| formula | symmetry | experiment | functional | volume [Å³/atom] |
|---|---|---|---|---|
| C2S | #227 | Ca2SiO4 (P21/c): volume = 12.32 Å³/atom (diffraction) | r2SCAN meta-GGA | 12.1 |